Q: What does LAK give for ordered Ge0.5Sn0.5O [Cmc21] (lattice parameters set to CdSnO2 values)?
A: The computed smallest direct gap is 2.389 eV.

Q: What does GFN1-xTB (tight binding) give for CoSi2 [I4/mmm]?
A: The volume is 13 Å³ per atom.
Experimentally, CoSi2 (Fm-3m) has a volume of 12.87 Å³/atom (diffraction).

Q: What does GGA-PBE give for CrWVO6 [P-421m]?
A: The density of states within about 0.4 eV of the Fermi level is 0.310 states/eV per atom, the spin polarisation near the Fermi level is 59.33 % and the largest spin moment on one atom is 2.332 μB.

Q: What does GGA-PBEsol give for aluminium diboride [P6/mmm] ((10-10) in-plane biaxial strain of +0.75%)?
A: The volume is 9 Å³ per atom.

Q: What does PET-OMAD-S (machine-learned potential) give for BSc3Sn [Pm-3m]?
A: The volume is 19 Å³ per atom.
Measurements on it find a volume of 19.10 Å³/atom (diffraction).

Q: What does HSE06@PBE give for O2PbSn [P4/nmm] ((001) in-plane biaxial strain of -0.8%)?
A: The computed band gap is 1.2 eV.

Task: estimate the PBE+U result for GdGePt2 [Pnma].
Answer: volume 19 Å³ per atom

Task: estimate the GGA-PBEsol result for AlAsGa4P4 [Imm2] ((001) in-plane biaxial strain of +1.6%).
Answer: hole mass (harmonic mean over directions) 0.202 m_e, energy relative to the unstrained cell 4.053 meV/atom and mean in-plane stress, positive in tension 2.014 GPa

Q: What does GGA-PBEsol give for fergusonite LaNbO4 [C2/c] (-0.5% biaxial strain in the (010) plane)?
A: The longest distance from Nb to its first shell of neighbours is 1.925 Å and the strain normal to the (010) plane is 0.467 %.

Task: estimate the GGA-PBEsol result for BFeNi [Fmmm] ((100) in-plane biaxial strain of -0.5%).
Answer: longest distance from Ni to its first shell of neighbours 2.104 Å and strain normal to the (100) plane 0.517 %

Q: What does RPBE give for rock-salt hafnium mononitride [Fm-3m]?
A: The elastic constant C44 is 116.2 GPa, the Poisson's ratio (Hill average) is 0.260, the longitudinal speed of sound in a polycrystal is 5.888 km/s, the transverse speed of sound in a polycrystal is 3.355 km/s and the elastic Debye temperature is 484.7 K.
Experimentally, it has a C44 of 150 GPa (rock salt), a Poisson's ratio of 0.25 (cubic) and a Debye temperature of 421 K (calorimetric).

Q: What does PBE+U give for La3Mn5ZrO14 [P321]?
A: The volume is 14 Å³ per atom.

Task: estimate the WC result for FeHgO4Pb2 [P4/mmm].
Answer: density of states within about 0.2 eV of the Fermi level 0.275 states/eV per atom, spin polarisation near the Fermi level -70.11 % and largest spin moment on one atom 2.603 μB

Q: What does RPBE give for AgBiLi2 [Fm-3m]?
A: The density of states within about 0.2 eV of the Fermi level is 0.330 states/eV per atom and the mean Fermi velocity is 6.556 10⁵ m/s.

Q: What does GGA-PBE give for ordered Ga0.875Al0.125N [Cm] (under uniaxial strain of -1% in the [010] direction)?
A: The lattice constant a is 10.46 Å, the lattice constant b is 6.349 Å, the lattice constant c is 5.571 Å, the density is 5.631 g/cm³, the mean distance to the nearest neighbour is 1.942 Å and the shortest distance from N to its first shell of neighbours is 1.905 Å.

Task: estimate the GGA-PBEsol result for dihafnium nitride [P42/mnm] (+2.25% biaxial strain in (001), no Poisson relaxation) (remark: doubtful).
Answer: energy relative to the unstrained cell 22.20 meV/atom